crystal & space group & case & measured & theory & remark & computed min. direct gap [eV] \\
\hline
delafossite CuInO2 & R-3m & - & - & PBEsol & doubtful & 0.786 \\
tetragonal YAgTe2 & P-42_1m, no. 113 & (100) facet, thickness t = 13.8 Å & - & HSE06 & - & 1.510 \\
Ge2Si & C2/m & (100) surface, 5.9 Å film, hydrogen-capped & - & GLLB-SC & - & 2.258 \\
rhombohedral Bi2Te2S & R3m, no. 160 & two-dimensional (2D) nanosheet, 2L & bulk Bi2Te2S (R-3m): band gap = 0.22 eV (polycrystal, from the Seebeck coefficient against temperature) & PBE+D3(BJ) & - & 0.565 \\
orthorhombic iridium(III) selenide & Pbcn, no. 60 & - & - & PBE & doubtful: the gap is so narrow that the bands may be crossed or inverted & 0.122 \\
ZnSiO3 & C2/m & (001) surface, 22.1 Å film & - & PBEsol & - & 2.691 \\
germanium & - & (111) facet, 16.6 Å film with H-terminated surfaces & - & PBE & - & 0.169 \\
monoclinic Ge2SSe & P2_1/m, no. 11 & - & Ge2SSe (alloy, Pnma): smallest direct gap = 1.38 eV (polarised absorption and photoreflectance) & HSE06@PBE & - & 1.676 \\